| Compound | Symmetry | Case | Theory | Remark | Result | experimental value |
|---|---|---|---|---|---|---|
| Zr2PtGa3 | P63/mmc | neutral Pt vacancy, 36-site supercell | optB88-vdW | - | density of states within about 0.4 eV of the Fermi level 0.786 states/eV per atom | - |
| Zn2Si3O8 | C2/m | substitutional N on the O site (site 1 of 4), 1/24 substitution | HISS | doubtful | calculated widest gap near the Fermi level 4.107 eV | - |
| Y2ScInN4 | Pmm2 | substitutional Cd on the In site, 1/4 substitution | DFT (r2SCAN) | - | lattice constant a 3.359 Å; lattice constant b 4.797 Å; lattice constant c 6.647 Å; mean distance from the doped site to its 6 nearest neighbours 2.423 Å; change in volume per atom 0.269 % | - |
| TiPSe | - | (001) film, about 12 Å thick (on the ordered crystal's own axes), with S for the outermost Se | LDA (VWN) | - | density of states within about 0.2 eV of the Fermi level 0.466 states/eV per atom | - |
| YFe2Ge2 | I4/mmm | (100) surface, 7.9 Å film | hybrid DFT (HSE06) | - | calculated band gap 0.00 eV | bulk YFe2Ge2 (ThCr2Si2 type, I4/mmm): band gap = 0 eV (a metal, no gap) |
| Cr3Co | - | (001)-oriented film, ≈8-Å-thick layer, film plane {110} in the underlying cubic frame, outermost Co exchanged for Cu | DFT (r2SCAN) | doubtful | work function 4.78 eV | - |
| WPd4 | R-3m | (10-11) slab, 4.8-Å-thick slab | DFT (r2SCAN) | - | surface energy 1.92 J/m² | - |
| BaPbTi2O6 | Amm2 | substitutional Sn on the Pb site, 1/4 substitution | DD-r²SCANH | - | calculated widest gap near the Fermi level 3.457 eV; calculated gap between filled and empty levels 3.457 eV | - |
| SrSnTeO6 | P312 | substitutional Ge on the Sn site, 1/6 substitution | PET-OMat-S (machine-learned potential) | - | substitution energy -0.05 eV | - |
| Sc6Te3S2 | C2 | - | PET-OMat-S (machine-learned potential) | - | formation energy -1.22 eV per atom | - |
| AgFeO2 | - | (001)-oriented film, roughly 10 angstroms thick, using the ordered phase's crystallographic axes, outermost silver atoms replaced by sodium | DFT (r2SCAN) | - | calculated band gap 0.00 eV | - |
| CuHgInTe3 | Cm | - | WC | - | calculated band gap 0.00 eV | - |
| hcp Ba | P63/mmc | (10-10) slab, 15.0-Å-thick slab | HSE03 | - | work function 2.37 eV | Ba (Im-3m): work function = 2.51 eV (average value) |
| Nb2Mo2AlC3 | P63/mmc | - | DFT-LDA | - | density of states within about 0.4 eV of the Fermi level 0.473 states/eV per atom | - |
| Pb2Sn2SeTe3 | P1 | - | DFT (PBEsol) | - | lattice constant a 4.440 Å; lattice constant b 7.677 Å; lattice constant c 7.707 Å | - |
| Ta4W3Ru | Pmmm | neutral interstitial N atom, 32-site supercell | DFT (r2SCAN) | - | density of states within about 0.4 eV of the Fermi level 0.470 states/eV per atom | - |
| Ba3Ga2Si4 | C2/m | (110) slab, 7.9-Å-thick slab | SOGGA | doubtful: it includes the strain energy of another functional's geometry | surface energy 0.83 J/m² | - |
| Ca2Pt2In3Sn | Cm | Na substituting for Ca (next to 8 In, 3 Pt and 2 Sn), 1 in 8 | DFT (r2SCAN) | - | lattice constant a 10.59 Å; lattice constant b 4.421 Å; lattice constant c 7.716 Å; mean distance from the doped site to its 13 nearest neighbours 3.328 Å; change in volume per atom -0.263 % | - |
| FePtCu | Imm2 | (110) surface, 8.6 Å film | LDA (VWN) | - | density of states within about 0.2 eV of the Fermi level 0.706 states/eV per atom; spin polarisation near the Fermi level -50.61 %; largest spin moment on one atom 2.967 μB | - |
| Cu5Sn | Cmmm | - | DFT (r2SCAN) | - | volume 13.1 Å³ per atom | - |
| La2NiSn4 | Amm2 | (010) surface, 6.8 Å film | hybrid DFT (HSE06) | doubtful: it includes the strain energy of another functional's geometry | surface energy 1.15 J/m² | - |
| LiIrF6 | R-3 | - | DFT (r2SCAN) | - | density of states within about 0.2 eV of the Fermi level 0.642 states/eV per atom; spin polarisation near the Fermi level -100 %; largest spin moment on one atom 1.039 μB | - |
| Rb3K2CuAsP | R3m | - | PET-OMat-S (machine-learned potential) | - | transverse speed of sound in a polycrystal 1.874 km/s; elastic Debye temperature 192.7 K | - |
| SrAgCu2Sb2 | P-3m1 | (10-10) slab, 11.4-Å-thick slab | hybrid DFT (HSE06) | - | calculated band gap 0.00 eV | - |
| TiPd4Al3 | R-3m | substitutional Ge on the Al site (site 1 of 2), 1/12 substitution | DFT (PBEsol) | - | substitution energy 1.36 eV | - |
| W2Cr | - | (101)-oriented film, ≈12-Å-thick layer, film plane {310} in the underlying cubic frame, outermost W exchanged for Mo | optB88-vdW | - | work function 3.82 eV | - |
| Sr2TiPd3As4 | P-4m2 | neutral Ti-on-Pd antisite defect (5-fold site), pure-element reservoirs, 40-atom supercell | vdW-DF3-opt2 | doubtful: it includes the strain energy of another functional's geometry | formation energy 0.76 eV | - |
| Sc4AgZn | P4/mmm | - | BLYP | - | density of states within about 0.2 eV of the Fermi level 1.760 states/eV per atom | - |
| Y3InO6 | R-3 | - | B3LYP | - | calculated widest gap near the Fermi level 5.444 eV; calculated gap between filled and empty levels 5.444 eV | Y1.5In0.5O3 (alloy, Ia-3): band gap = 4.7 eV (film, UV-vis transmission) |
| Rb2Te5 | C2/m | (001) slab, 5.1-Å-thick slab | DFT-LDA | - | electron affinity 2.94 eV | - |
| Ti3Nb2C4 | C2/m | (001) slab, 6.5-Å-thick slab | DFT-LDA | - | work function 3.20 eV | - |
| Ba2CN2Br2 | C2/m | - | HSEsol | - | calculated band gap 4.86 eV | - |